Calculated properties

AM05 gives CuPt-ordered Ga2AsSb [R3m, #160] (remark: doubtful) a density of states within about 0.2 eV of the Fermi energy of 0.030 states/eV per atom.

LDA gives the (100) surface of CuH2 [P42/mnm] (6.3 Å film) an E_surf of 0.25 J m⁻².

GGA-PBE gives Ta2Se(100) surface [P4/nmm, #129] (film thickness 6.7 Å) an E_surf of 1.77 J m⁻².

SevenNet-l3i5 (machine-learned potential) predicts that Y-site La (La_Y) (site 2 of 2) in cubic Y2O3 [Ia-3, #206] (1 out of 16) has a substitution energy of 0.43 eV.

LDA predicts that MgZnSe2 [P4/mmm, #123] has a calculated bandgap energy of 0.00 eV.

GGA-PBEsol gives Cd4SeTe3 [R3m, #160] a lattice parameter a of 4.524 Å and a c of 44.25 Å.

MACE-MPA-0+D3(BJ) (machine-learned potential) predicts that GaAl4As5 [I-4] has a cell volume per atom of 22.8 Å3/atom.

GGA-PBEsol predicts that NaAgPdH4 [I-4m2, #119] has a highest zone-center phonon frequency of the computed cell of 1840 cm^-1.

GGA-PBEsol predicts that ZnInAl3 [P-1, #2] has a cell volume per atom of 18.0 Å3/atom.

HSE06@PBE gives a sheet of B2O3 [R-3c] (1 layer) a calculated Eg^dir of 7.983 eV.

HSE06@PBE gives InGaS3(11-20) surface [R3c, #161] (film thickness 12.7 Å) (remark: doubtful: the cells may differ in a second way, such as a distortion that only some of them made, so their differences needn't come from the stated change) an E_vac − E_CBM of 4.89 eV.

LDA gives Se-site I (I_Se) (next to 2 Ti and 1 Zr) in a sheet of ZrTiSe2Te2 (doped with 12.5% iodine) (remark: doubtful) a density of states within about 0.4 eV of the Fermi energy of 0.395 states/eV per atom.

GGA-PBE predicts that SnSiGe2O8 [P-1, #2] has an average distance from Si to its 6 nearest neighbors of 1.838 Å.

PET-OMat-S (machine-learned potential) predicts that Ni3S2 [R32] has a cell volume per atom of 13.4 Å3/atom. As measured, Ni3S2 (R32) has a volume of 13.50 Å³/atom (diffraction).

GGA-PBEsol predicts that Ta3CN2(010) surface [Cm, #8] (film thickness 5.9 Å) has a density of states within about 0.2 eV of the Fermi energy of 0.603 states/eV per atom.

PET-OMAD-S (machine-learned potential) gives Ge substituting for In (site 2 of 2) in InGa2N3 [P3m1] (1 in 6) a substitution energy of -1.02 eV.

GGA-PBE gives monoclinic CuF2(001) surface (film thickness 9.4 Å) a work function of 7.24 eV.

GGA-PBE gives the neutral N interstitial (N_i) in Ru [Fm-3m, #225] (27 atoms per supercell) a density of states within about 0.4 eV of the Fermi energy of 1.016 states/eV per atom.

AM05 predicts that a neutral Se vacancy defect (Vac_Se) in Cd4S3Se [Pmm2, #25] (32-atom cell, chemical potentials of the pure elements) (remark: doubtful: it includes the strain energy of another functional's geometry) has a formation energy of 2.78 eV.

vdW-DF-C09 predicts that Si(001) surface [C2/m, #12] (17.3 Å slab, dangling bonds saturated with H) has an E_vac − E_CBM of 4.18 eV.

HSE06@PBE gives paradamite (HZn2AsO5) a calculated bandgap energy of 4.48 eV.

PBE+U gives the (100) surface of TiVO4 [Pmn21] (3.7 Å film) (remark: doubtful: the result may owe much to the strain of another method's geometry) a VBM depth below vacuum of 5.14 eV.

HSE06@PBE predicts that Al5P2As3(100) surface [Imm2, #44] (film thickness 5.9 Å) has a calculated bandgap energy of 0.90 eV.

GGA-PBE predicts that fluorite-type Al2Cu(110) surface (film thickness 8.2 Å) has a density of states within about 0.2 eV of the Fermi energy of 0.496 states/eV per atom.